Simulation summary

Calculations on SrPtIn2 (Cmcm) with DFT (r2SCAN) yield an average volume per atom of 25 Å³/atom.
Calculations on Na4CoO4 (Cmcm) with DFT (r2SCAN) yield a largest local moment of 2.99 Bohr magnetons, a magnetization of 0.00 T and an energy by which FM order is favored over the best competing order of -19 meV per magnetic atom.
With r2SCAN+U, we obtain for Ni₉O₁₀ (Pmmm) a calculated VBM–CBM gap of 0.0 eV.
In experiments on FeNaS2 (I222), the volume is 22.84 Å³/atom (diffraction). Calculations on FeNaS₂ (R3) with DFT (r2SCAN) yield an average volume per atom of 26 Å³/atom.
With DFT (r2SCAN), we obtain for ScFe2 (I4/mmm) a density of 5.56 g cm⁻³, a decomposition energy (negative if stable) of 182 meV/atom, an E_coh of 4.44 eV per atom and a D(E_F) of 0.60 per eV per atom.
Calculations on AgO₄Pd₂Rb (I4/mmm) with DFT (r2SCAN) yield a magnetization M of 0.0 μB per atom.
In experiments on O3U (Pm-3m), the volume is 18.06 Å³/atom (diffraction). Calculations on O₃U (Fm-3m) with DFT (r2SCAN) yield an average volume per atom of 10 Å³/atom.
Calculations on Fe₂LaSi₂ (I4/mmm) with DFT (PBE) yield a calculated VBM–CBM gap of 0.0 eV.
With DFT (r2SCAN), we obtain for NaInSn2 (P212121) an enthalpy of formation of -0.2 eV per atom.
Experiment gives CoCsF4 (I-4c2) a volume of 16.69 Å³/atom (diffraction). Calculations on CoCsF₄ (Pmma) with r2SCAN+U yield an average volume per atom of 16 Å³/atom.
Calculations on AgNaO₂ (Cmme) with DFT (r2SCAN) yield an average volume per atom of 13 Å³/atom.
In experiments on Fe2O3 (corundum, R-3c), the smallest direct gap is 2.58 eV (photoelectrochemical spectral response). With DFT (r2SCAN), we obtain for Fe2O3 (C2) a calculated minimum direct energy gap of 1.34 eV.
With evGW0 from r2SCAN, we obtain for Bi2CdSe4 (C2/m) a smallest direct gap from eigenvalue self-consistent GW0 of 1.75 eV.
With r2SCAN+rVV10, we obtain for KRh2PS (Pnma) an enthalpy of formation of -0.7 eV per atom.
Calculations on CaWO4 (Cmcm) with DFT (r2SCAN) yield a magnetization M of 0.0 μB per atom.
With DFT (r2SCAN), we obtain for Cu2ZrCl6 (P-3) a shear modulus G of 6 GPa and an E of 16 GPa.